We ran DFT-PBE on O(i)^{0} in hexagonal MnB2 (space group #191) (supercell size: 24 atoms) and found that its density of states N(E) averaged over approximately E_F ± 0.4 eV is 0.334 states/eV per atom, its spin polarization ratio near the Fermi energy is 0.07 %, its total magnetization of the cell is 0.849 μB and its highest spin moment of any atom is 2.704 μB.

When the (001) surface of PtS2 (space group Pnnm) (7.4 Å film) is calculated with DFT-PBEsol, the VBM depth below vacuum is 4.73 eV.

We ran HSE06@PBE on a sheet of TaNbMo2O11 (space group R3m) (1 layer) and found that its computed bandgap energy is 4.28 eV.

When orthorhombic ordered In0.25Al0.25Ga0.5 (space group #47) is calculated with PET-OMat-S (machine-learned potential), the average volume per atom is 20.5 Å³ per atom.

When Ti(Al) in rhombohedral perovskite AlBiO3 (substituted fraction x = 1/8) is calculated with SevenNet-0+D3(BJ) (machine-learned potential), the ΔE_sub is -0.12 eV.

When a (001) thin film of MnP (roughly 9 Å in thickness, outermost P sites occupied by As) is calculated with DFT (LDA) (remark: doubtful: the cells may be in different spin or electronic states, so their differences needn't come from the stated change), the workfunction is 5.10 eV.

When CSi3 (space group P-4m2) is calculated with DFT-PBE, the density of states N(E) averaged over approximately E_F ± 0.4 eV is 0.118 states/eV per atom.

When a (10-10) slab of wurtzite ZnS (6.7-Å-thick slab) is calculated with DFT (LDA), the computed E_g (direct) is 2.221 eV. When bulk ZnS (2H, P63mc) is measured, the band gap is 3.91 eV (2 K, gap at Gamma).

When a (110) slab of B2 FeTi (4.1-Å-thick slab) is calculated with DFT (LDA) (remark: doubtful: it includes the strain energy of another functional's geometry), the surface energy is 2.80 J/m².

We ran MACE-MPA-0 (machine-learned potential) on V(O)^{0} (next to 2 Ta) in tetragonal NbTaK2O6 (space group #99) (30-atom supercell, elemental reference states) and found that its defect formation energy is 5.26 eV.

We ran SCAN on a (0001) slab of alpha-Ti (space group #194) (13.9-Å-thick slab) and found that its workfunction is 4.55 eV. Measurements on it find a work function of 4.45 eV ((0001) face).

We ran DFT (LDA) on orthorhombic NiIrSi2 (space group #25) and found that its density of states N(E) averaged over approximately E_F ± 0.2 eV is 0.284 states/eV per atom and its average electron speed at the Fermi level is 5.463 10⁵ m/s.

When a (010) slab of monoclinic Zn2HgCdS4 (space group #8) (3.9-Å-thick slab) is calculated with DFT-r2SCAN, the VBM depth below vacuum is 6.37 eV.

When the (100) surface of Co2NiSi6 (space group I4/mmm) (5.6 Å film) is calculated with DFT-r2SCAN (remark: doubtful: it includes the strain energy of another functional's geometry), the surface energy is 1.87 J/m².

We ran DFT-PBEsol on a (11-20) slab of rhombohedral GaCu2Sr (space group #166) (8.5-Å-thick slab) and found that its surface energy is 1.07 J/m².

When the (010) surface of Ni3Al2Sb2 (space group Cm) (5.9 Å film) is calculated with DFT-PBE, the density of states N(E) averaged over approximately E_F ± 0.2 eV is 0.585 states/eV per atom.

When a (100) slab of orthorhombic GaCa (space group #63) (3.9-Å-thick slab) is calculated with DFT-PBEsol, the density of states N(E) averaged over approximately E_F ± 0.2 eV is 0.505 states/eV per atom.

When a neutral In vacancy in double perovskite Cs2AgInBr6 (space group Fm-3m) (40-atom cell, from the pure elements) is calculated with DFT (LDA) (remark: doubtful: it includes the strain energy of another functional's geometry), the defect formation energy is 3.63 eV.

We ran DFT-PBEsol on D03 NiFe3 and found that its density of states N(E) averaged over approximately E_F ± 0.2 eV is 1.201 states/eV per atom, its average electron speed at the Fermi level is 2.047 10⁵ m/s, its spin polarization ratio near the Fermi energy is -63.10 % and its highest spin moment of any atom is 2.633 μB.

When InP is calculated with DFT-PBE, the computed bandgap energy is 0.44 eV. In the lab, it shows a band gap of 1.35 eV (cubic (-43m)).

When the (11-20) surface of PtCoOSe (space group R3m) (4.6 Å film) is calculated with DFT-PBE, the workfunction is 4.88 eV.

We ran DFT-PBEsol on a (101) thin film of AlTh2 (roughly 11 Å in thickness, outermost Th sites occupied by La) and found that its computed bandgap energy is 0.00 eV.

We ran PET-MAD-S 1.6 (machine-learned potential) on tetragonal Sn2CdBeP4 (space group #82) and found that its Hill-averaged shear modulus G_H is 37.50 GPa, its aggregate Young's modulus Y (VRH) is 95.35 GPa, its frequency of the highest optical mode at Γ in the computed cell is 516.4 1/cm, its E_mix (ref. CdSnP2 and BeSnP2, both I-42d) is 16.77 meV atom⁻¹, its Voigt-Reuss-Hill Poisson ratio ν_VRH is 0.271 and its longitudinal sound velocity v_l (polycrystalline) is 5.191 km s⁻¹.

When P(Co)^{0} (site 2 of 2) in orthorhombic Ni3Co3P4 (space group #25) (supercell size: 30 atoms) is calculated with DFT-r2SCAN (remark: doubtful: the average over energy may be far from the value at the Fermi level itself, and can even change the other way), the density of states N(E) averaged over approximately E_F ± 0.4 eV is 0.403 states/eV per atom.

When trigonal LuLaO3 (space group #156) is calculated with MACE-MPA-0 (machine-learned potential) (remark: without LO-TO splitting), the highest-frequency Γ mode without LO–TO splitting is 504 1/cm.

We ran PBE+D3 on a neutral Sr interstitial in LiSrN (space group P42/mmc) (24-atom cell, from the pure elements) (remark: doubtful: it includes the strain energy of another functional's geometry) and found that its defect formation energy is 3.03 eV.

When V(Y)^{0} in trigonal In2YN3 (space group #164) (24-atom supercell, elemental reference states) is calculated with DFT-PBEsol, the defect formation energy is 8.33 eV.

We ran PBE0@PBE on the (110) surface of cubic K2SiF6 (space group Fm-3m) (8.6 Å film) and found that its computed E_g (direct) is 9.655 eV. Measurements on bulk K2SiF6 (Fm-3m) find an optical gap of 9.6 eV (powder, 7.3 K, exciton peak in synchrotron VUV luminescence excitation spectrum).

We ran DFT-PBEsol on a (0001) thin film of Al3Cu2 (roughly 10 Å in thickness, outermost Al sites occupied by Sn) (remark: doubtful) and found that its density of states N(E) averaged over approximately E_F ± 0.2 eV is 0.214 states/eV per atom.

We ran PET-OMat-S (machine-learned potential) on Pb(Ag) (site 2 of 3) in trigonal In3Ag5 (space group #164) (substituted fraction x = 1/20) and found that its ΔE_sub is 0.07 eV.

When a (11-20) slab of trigonal Zr2Hf2CN3 (space group #164) (6.3-Å-thick slab) is calculated with DFT (LDA), the density of states N(E) averaged over approximately E_F ± 0.2 eV is 0.648 states/eV per atom.

When a (110) slab of tetragonal ordered Ga0.5Al0.5N (space group #123) (10.3-Å-thick slab) is calculated with DFT (LDA), the VBM depth below vacuum is 4.66 eV.